When yttrium scandate [Imma, orthorhombic] is calculated with r2SCAN+D3(BJ)-ATM (remark: without LO-TO splitting), the ω_max(Γ) is 711 cm-1.

When ThOHI [R-3m, rhombohedral] is calculated with HSE06+D3(BJ) (remark: without LO-TO splitting), the ω_max(Γ) is 1294 cm-1.

When barium metatantalate [P-31m, trigonal] is calculated with DFT-r2SCAN (remark: without LO-TO splitting), the ω_max(Γ) is 774 cm-1.

We ran PET-OMAD-S (machine-learned potential) on AgRbBi2S4 [C2, monoclinic] (remark: without LO-TO splitting) and found that its ω_max(Γ) is 299 cm-1.

When Cs3RbN6I2 [P4, tetragonal] is calculated with DFT-PBEsol (remark: without LO-TO splitting), the ω_max(Γ) is 2089 cm-1.

We ran DFT-HSE06 on Ba2Ag3Ga [Pmm2, orthorhombic] (remark: without LO-TO splitting) and found that its ω_max(Γ) is 151 cm-1.

We ran rVV10 on CdPbSeTe [P3m1, trigonal] (remark: without LO-TO splitting) and found that its ω_max(Γ) is 160 cm-1.

When TaZnAg [P4/nmm] is calculated with PET-OMat-S (machine-learned potential) (remark: without LO-TO splitting), the ω_max(Γ) is 180 cm-1.

When TlVTe3 [C2221] is calculated with DFT-PBEsol (remark: without LO-TO splitting), the ω_max(Γ) is 295 cm-1.

When HgPb2Br4 [C2/m, monoclinic] is calculated with DFT-r2SCAN (remark: without LO-TO splitting), the ω_max(Γ) is 127 cm-1.

We ran DFT-PBEsol on MgTi4AlC2 [P-6m2, hexagonal] (remark: without LO-TO splitting) and found that its ω_max(Γ) is 656 cm-1.

When PbBiO2F [P21/m, monoclinic] is calculated with SevenNet-l3i5 (machine-learned potential) (remark: without LO-TO splitting), the ω_max(Γ) is 443 cm-1.

We ran DFT-PBEsol on antiperovskite Mn3HgN [Pm-3m, cubic] (remark: not the ground state; without LO-TO splitting) and found that its ω_max(Γ) is 544 cm-1.

When Ba3PdAs4 [Immm, orthorhombic] is calculated with DFT-HSE06 (remark: without LO-TO splitting), the ω_max(Γ) is 233 cm-1.

When Ti3C2As [P63/mmc] is calculated with PET-OMat-S (machine-learned potential) (remark: without LO-TO splitting), the ω_max(Γ) is 642 cm-1.

When 2H-tungsten disulfide [P63/mmc, hexagonal] (at 2 GPa) is calculated with rev-vdW-DF2 (remark: without LO-TO splitting), the ω_max(Γ) is 437 cm-1. When WS2 (P63/mmc) at ambient pressure is measured, the highest zone-centre phonon is 438.3 cm⁻¹ (powder, 300 K, infrared reflectance).